Computed values

Compound; Symmetry; measured; Method; Superconducting critical temperature Tc from the isotropic Eliashberg equations [K]
CoYBN; #129; -; isotropic Eliashberg theory in PBEsol; 0.0
IrCaSi3; #107; superconducting temperature 3.6 K (from the specific heat's onset, on a multiphase polycrystal); isotropic Eliashberg theory in PBEsol; 2.1